Calculated properties

In the lab, Nb2SnC (P63/mmc) shows a bulk modulus of 180 GPa (211 MAX phase, hexagonal, powder, 300 K, high-pressure synchrotron XRD in DAC). vdW-DF3-opt2 predicts that Nb2SnC MAX phase in No. 194 has a compression modulus of 170 GPa. In experiments on NiF2 (P42/mnm), the bulk modulus is 119 GPa. BLYP predicts that rutile NiF2 in P42/mnm has a compression modulus of 102 GPa. When KCN (NaCl type, Fm-3m) is measured, the bulk modulus is 14.3 GPa. PBE0 gives orthorhombic KCN in No. 59 a compression modulus of 16 GPa. In the lab, RuAl (Pm-3m) shows a bulk modulus of 208 GPa. HSE06 gives CsCl-type RuAl a compression modulus of 226 GPa. Experiment gives Fe2O3 (R-3c) a bulk modulus of 207 GPa (corundum type (alpha), single crystal, single-crystal XRD compression). PBE+U gives α-Fe2O3 in No. 167 a compression modulus of 187 GPa. Experimentally, ScAlO3 (Pnma) has a bulk modulus of 218 GPa (orthorhombic perovskite, 298 K). AFQMC, under hydrostatic pressure predicts that ScAlO3 perovskite in Pnma (on the r2SCAN structure) (remark: in a supercell of 20 atoms, carried to the infinite crystal by the RPA) has a compression modulus of 228 GPa. As measured, InNbO4 (P2/c) has a bulk modulus of 179 GPa (powder, synchrotron X-ray diffraction under pressure). revPBE predicts that wolframite-type InNbO4 has a compression modulus of 152 GPa. As measured, Sr (Fm-3m) has a bulk modulus of 11.6 GPa (298 K, isothermal). optB86b-vdW gives face-centered cubic Sr a compression modulus of 13 GPa. Measurements on Sc2O3 (Ia-3) find a bulk modulus of 154 GPa. RPBE predicts that cubic Sc2O3 in Ia-3 has a compression modulus of 155 GPa. In experiments on CaMg(CO3)2 (R-3), the bulk modulus is 94.9 GPa (dolomite, ordered, single crystal, ultrasonic). optB86b-vdW gives dolomite (CaMg(CO3)2) a compression modulus of 96 GPa. B3LYP gives tetragonal LaNiO2 in No. 123 a compression modulus of 145 GPa. Experiment gives Ni3P (I-4) a bulk modulus of 195 GPa (schreibersite, 298 K, isothermal, third-order Birch-Murnaghan fit, powder and single-crystal data, synchrotron XRD compression). r²SCAN+D4 gives nickelphosphide (Ni3P) a compression modulus of 225 GPa. In the lab, BiB3O6 (C2) shows a bulk modulus of 38 GPa (high-pressure powder XRD). r²SCAN+D4 predicts that α-BiB3O6 in No. 5 has a compression modulus of 54 GPa. Experiment gives RbF (Fm-3m) a bulk modulus of 26.2 GPa. LDA gives rock-salt RbF in No. 225 a compression modulus of 38 GPa. In experiments on Eu3Fe5O12 (Ia-3d), the bulk modulus is 155 GPa (garnet, single crystal, 298 K, from single-crystal stiffnesses). PBE0 predicts that europium iron garnet (Eu3Fe5O12) has a compression modulus of 161 GPa. revPBE gives post-perovskite CaPtO3 a compression modulus of 134 GPa. When CaMgSiO4 (Pnma) is measured, the bulk modulus is 113 GPa (monticellite, 300 K). AFQMC, under hydrostatic pressure gives monticellite (CaMgSiO4) in No. 62 (at the r2SCAN geometry) (remark: in a supercell of 28 atoms, carried to the infinite crystal by the RPA) a compression modulus of 111 GPa. As measured, Sb2S3 (Pnma) has a bulk modulus of 26.9 GPa. BEEF-vdW gives orthorhombic Sb2S3 a compression modulus of 17 GPa. HSEsol, Reuss's bound, as under hydrostatic pressure predicts that FeV2O4 in Fd-3m has a compression modulus of 173 GPa. SCAN predicts that orthorhombic ZnSO4·7H2O in No. 19 has a compression modulus of 28 GPa. In experiments on CuGaS2 (I-42d), the bulk modulus is 97 GPa. r²SCANh predicts that chalcopyrite CuGaS2 has a compression modulus of 86 GPa. In experiments on ScB2 (P6/mmm), the bulk modulus is 196 GPa (powder, high-pressure X-ray diffraction). revPBE predicts that AlB2-type ScB2 in P6/mmm has a compression modulus of 184 GPa. As measured, Tm (P63/mmc) has a bulk modulus of 44.4 GPa (300 K). r2SCAN predicts that hcp Tm has a compression modulus of 46 GPa. Experimentally, SnS2 (P-3m1) has a bulk modulus of 29 GPa (berndtite, single crystal, isothermal, linear P-V fit to 5 GPa, static compression). r²SCAN0 predicts that 2H-SnS2 has a compression modulus of 26 GPa.